r2SCAN and r2SCAN+rVV10 gives tetragonal Sr4SbPO (No. 107) a static relative permittivity of 20. r²SCAN predicts that Gd5Y3O12 (I212121) has a F_vib(50 K) of 55 meV/atom, a F_vib(100 K) of 54 meV/atom, a F_vib(200 K) of 43 meV/atom, a F_vib(298 K) of 25 meV/atom, a F_vib(600 K) of -71 meV/atom and a F_vib(1000 K) of -254 meV/atom. r2SCAN + spin-orbit coupling gives electrons in In3GaO6 (Cmc21) a max. power factor/τ (T = 300 K) of 1.8 ×10¹⁰ W/(m K² s), a max. power factor/τ (T = 600 K) of 5.0 ×10¹⁰ W/(m K² s) and a max. power factor/τ (T = 900 K) of 9.0 ×10¹⁰ W/(m K² s). r2SCAN + spin-orbit coupling predicts that electrons in RbAlF4 (P4/mbm) has a thermopower at room temperature for a doping level of 1e+18 cm⁻³ of -405 uV/K, a thermopower at room temperature for a doping level of 1e+19 cm⁻³ of -214 uV/K and a thermopower at room temperature for a doping level of 1e+20 cm⁻³ of -68 uV/K. HSE06 + spin-orbit coupling predicts that electrons in the conduction band of cubic Be4TeO7 (No. 216) has a thermopower at 600 K for a doping level of 1e+18 cm⁻³ of -443 uV/K, a thermopower at 600 K for a doping level of 1e+19 cm⁻³ of -250 uV/K and a thermopower at 600 K for a doping level of 1e+20 cm⁻³ of -91 uV/K. r2SCAN + spin-orbit coupling gives electrons in the conduction band of tetragonal MgInAlS4 (No. 82) a thermopower at room temperature for a doping level of 1e+18 cm⁻³ of -349 uV/K, a thermopower at room temperature for a doping level of 1e+19 cm⁻³ of -165 uV/K and a thermopower at room temperature for a doping level of 1e+20 cm⁻³ of -47 uV/K. r²SCAN gives orthorhombic Ca2ZnZrS5 (No. 36) an optical dielectric constant of 6.32, an ionic permittivity of 18.0, a n of 2.51, a Δn of 0.211, a below-bandgap Fresnel reflectance of 0.186 and an αe of 29.5 Å³ per formula unit. HSE06 + spin-orbit coupling predicts that electrons in the conduction band of monoclinic Na2Cu4S3 (No. 12) has a thermopower at 600 K for a doping level of 1e+18 cm⁻³ of -494 uV/K, a thermopower at 600 K for a doping level of 1e+19 cm⁻³ of -301 uV/K, a thermopower at 600 K for a doping level of 1e+20 cm⁻³ of -140 uV/K and a thermopower at 600 K for a doping level of 1e+21 cm⁻³ of -56 uV/K. r²SCAN predicts that trigonal Ti6O (No. 163) (absolute temperature 600 K) (remark: metallic, and in good metals electrons carry most of the heat; by r2SCAN, their part is 7.7 W/(m K) at 300 K; the lattice part leaves out scattering by electrons, so may be too high) has a lattice thermal conductivity of 5.7 W/(m·K), a phonon thermal conductivity of the isotopically pure crystal of 5.8 W/(m·K), a κ_lat (grain size 100 nm) of 4.7 W/(m·K), a lattice thermal diffusivity αL of 2.2 mm²/s, an isochoric heat capacity per unit volume of 2.62 MJ/(m³ K) and a specific-heat-weighted anharmonic phonon linewidth in percent of frequency of 1.6. r²SCAN gives Y4N2Se2S (C2/m) an optical dielectric constant of 6.18, an ionic permittivity of 8.47, a n of 2.49, a Δn of 0.101, a below-bandgap Fresnel reflectance of 0.182 and an αe of 30.3 Å³ per formula unit. r²SCAN predicts that BiInO3 (R-3) (at 300 K) has an intragranular κ_lat along the a axis (grain size 100 nm) of 2.6 W/(m·K), a b-axis κph within one 100 nm crystallite of 2.6 W/(m·K) and an intragrain lattice thermal conductivity along c for a grain size of 100 nm of 2.0 W/(m·K). r2SCAN+rVV10 and r2SCAN gives PrTeCl (P4/nmm) a frequency of the most intense IR-active phonon of 150 cm⁻¹, an absolute infrared intensity of the most intense band of 306 km/mol, a total intensity of the IR-active modes of 744 km/mol and a wavenumber of the highest-lying longitudinal polar phonon of 249 cm⁻¹. r2SCAN+U gives AgCoPO4 (P-1) (at 300 K) a heat-carrier mean free path (median) of 1.6 nm, a median group velocity of heat-carrying phonons of 1.5 km s⁻¹ and a thermal-conductivity-weighted median phonon lifetime of 1.2 ps. As measured, C (Fd-3m) has a highest zone-centre phonon of 1333 cm⁻¹ (diamond, single crystal, confocal micro-Raman). r²SCAN predicts that diamond (carbon) (remark: without LO-TO splitting) has an ω_max(Γ) of 1324 cm⁻¹. r2SCAN+rVV10 predicts that cubic barium telluride (No. 221) has a highest lattice vibrational frequency of 133 cm⁻¹, an ωLO,max at Γ of 133 cm⁻¹, an average phonon frequency of 74 cm⁻¹, an equivalent Debye temperature for the first phonon frequency moment of 142 K, a largest gap in the phonon spectrum of 0 cm⁻¹ and a zero-point energy of 13.7 meV/atom. r²SCAN predicts that orthorhombic RhAsS (No. 29) has a slope of the CB edge energy vs. temperature at room temperature in a fixed cell of -0.11 meV/K, a CBM ZPR (fixed lattice) of -22 meV and a CBM renormalization at room temperature without thermal expansion of -42 meV.